Calculated properties

Within r2SCAN+D3(BJ), CdSnAsSb (R3m, No. 160) is found to have a V/N of 31.1 A^3/atom.

As measured, La3Sn (Pm-3m) has a volume of 33.65 Å³/atom (diffraction). Within LDA, La$_{3}$Sn (Pm$\bar{3}$m, No. 221) is found to have a V/N of 30.3 A^3/atom.

Within GGA-PBEsol, ZnZr$_{2}$N (R$\bar{3}$m, No. 166) is found to have a V/N of 15.7 A^3/atom.

Within GFN1-xTB (tight binding), InAl$_{3}$P$_{2}$As$_{2}$ (R3m, No. 160) (2 GPa) is found to have a V/N of 22.0 A^3/atom.